Calculated properties

compound, symmetry, case, measured, functional, remark, result
TcCo2In8, Cmmm, -, -, r2SCAN meta-GGA, -, cell volume per atom 22 Å^3/atom
Fe5Co, P-3m1, -, -, r2SCAN meta-GGA, -, heat of formation -0.1 eV/atom
orthorhombic Sr2Sc2O5, "Pbam, orthorhombic", -, -, r2SCAN meta-GGA, -, crystallographic density D_x 4.44 g/cm^3; energy relative to competing phases 50 meV atom⁻¹; cohesive energy 6.32 eV/atom
AgCu16Hg8Si7Te24S8, Cm, -, -, r2SCAN+rVV10, -, heat of formation -0.2 eV/atom
tetragonal LaRhGa3, "I4mm, tetragonal", -, -, r2SCAN meta-GGA, -, incompressibility 92 GPa
tetragonal Ca4Al6CrO16, "I-4, tetragonal", -, -, r2SCAN meta-GGA, -, G-modulus 33 GPa; Young's modulus 86 GPa
monoclinic Hf20V20C29O, "C2/m, monoclinic", spin-unpolarized, -, r2SCAN meta-GGA, -, crystallographic density D_x 9.75 g/cm^3; cohesive energy 7.23 eV/atom; electronic density of states at the Fermi level N(E_F) 0.441 per eV per atom
rhombohedral Li24AgNb7O32, "R3m, rhombohedral", -, -, r2SCAN meta-GGA, -, crystallographic density D_x 4.03 g/cm^3; energy relative to competing phases 21 meV atom⁻¹; cohesive energy 5.20 eV/atom
orthorhombic AgBiI4, "Imma, orthorhombic", -, -, r2SCAN meta-GGA, -, splitting between the spin-up and spin-down conduction band minima 0.00 eV; CB to CB+1 separation ΔE at the CBM k-point 0.52 eV; minimum VB1–VB2 splitting over states near the VBM 0.00 eV; hole effective mass in the lightest direction 0.53 m_0; m_h* along the heaviest direction 15.67 m_0; energy separation between the VBM and the opposite-spin valence band edge 0.00 eV
rhombohedral Rb2Pt(IO3)6, "R-3, rhombohedral", -, -, r2SCAN meta-GGA, -, cell volume per atom 16 Å^3/atom
trigonal (H3O)2HfF6, "P-3m1, trigonal", -, -, r2SCAN+rVV10, -, magnetic moment per atom 0.0 Bohr magnetons per atom
triclinic Ga8Ta7VF48, "P1, triclinic", -, -, r2SCAN meta-GGA, -, incompressibility 8 GPa
tetragonal Nb3Si2, "P4/mbm, tetragonal", -, -, r2SCAN meta-GGA, -, Wulff shape elongation 1; equilibrium morphology flatness 1.01; largest {hkl} Wulff area fraction 48 %; average surface energy of the equilibrium crystal shape 2.212 J m⁻²; formation energy of a 5 nm nanoparticle -0.429 eV/atom; sphericity of the Wulff shape 0.96
tetragonal LiAgIn2Te4 (101) surface, "I-4, tetragonal", -, -, r2SCAN+rVV10, -, E_surf 0.4 J m⁻²
HfZrCuSi4, Cmcm, -, -, r2SCAN meta-GGA, -, magnetic moment per atom 0.0 Bohr magnetons per atom
tetragonal In2AsS (101) surface, "P4/mmm, tetragonal", -, -, r2SCAN meta-GGA, -, E_surf 0.4 J m⁻²
trigonal Ag2MgTe2 (10-11) surface, "P-3m1, trigonal", -, -, r2SCAN+rVV10, -, E_surf 0.4 J m⁻²
hexagonal ZrBeSi (0001) surface, "P63/mmc, hexagonal", -, -, RPBE, -, energy of adsorption of CO (GGA-RPBE) -2.79 eV
Hg2GeSiP4, I-4, -, -, "HSE06 with spin-orbit coupling where it matters, averaged at 300 K, over all directions", -, HSE06 mean hole effective mass m_h* 0.35 m_0
orthorhombic CeHf2N4, "Pnma, orthorhombic", -, -, r2SCAN+rVV10, -, incompressibility 203 GPa
orthorhombic KYP2O7, "Cmcm, orthorhombic", -, -, HSE06 hybrid DFT, -, calculated band gap 7.1 eV
Li8Au, I4/mmm, -, -, DFT (PBEsol), -, G-modulus 8 GPa; Young's modulus 22 GPa
rocksaline MgMoN2, -, -, "volume = 9.68 Å³/atom (298 K, diffraction)", r2SCANh, -, cell volume per atom 10 Å^3/atom
monoclinic Zr5N2 (100) surface, "C2/c, monoclinic", -, -, r2SCAN meta-GGA, -, workfunction 3.0 eV
orthorhombic Lu2Ir, "Pnma, orthorhombic", -, -, r2SCAN+rVV10, -, Wulff shape elongation 1.06; equilibrium morphology flatness 1.035; largest {hkl} Wulff area fraction 22 %; average surface energy of the equilibrium crystal shape 1.44 J m⁻²; formation energy of a 5 nm nanoparticle -0.562 eV/atom; sphericity of the Wulff shape 0.96
ferrite (Fe), -, (100) face, -, RPBE, on (100), "RPBE activation energy for N2 dissociation from the gas phase 0.96 eV; RPBE activation energy for N2* dissociation 1.14 eV; RPBE energy of the N2 dissociation transition state relative to the gas-phase molecule and clean surface 0.963 eV; E_ads(dissociated N2, adjacent fragments, RPBE) -1.62 eV"
Ir32O, P-43m, no spin, -, r2SCAN meta-GGA, -, cell volume per atom 14 Å^3/atom
triclinic WSb7Te16F48, "P1, triclinic", -, -, r2SCAN+rVV10, -, cell volume per atom 19 Å^3/atom
hexagonal Ta3SiC2, "P63/mmc, hexagonal", F_i defect, -, r2SCAN meta-GGA, with the framework broken, single-atom fluorine binding energy in the host 1.53 eV
tetragonal BaCu9Sn4 (001) surface, "I4/mcm, tetragonal", -, -, RPBE, -, energy of oxygen adsorption with the revised Perdew–Burke–Ernzerhof (RPBE) functional 0.42 eV; energy of adsorption of CO (GGA-RPBE) -0.59 eV; ΔE_O* − ΔE_CO* from RPBE 1.01 eV
trigonal AlGeTe3, "P-31m, trigonal", -, -, HSE06 hybrid DFT, -, calculated lowest direct bandgap 1.86 eV; calculated energy gap including spin-orbit interaction 1.57 eV; crystallographic density D_x 4.95 g/cm^3; energy relative to competing phases 1 meV atom⁻¹
L12 Pd3Sn, -, -, volume = 15.61 Å³/atom (diffraction), r2SCAN+rVV10, -, cell volume per atom 16 Å^3/atom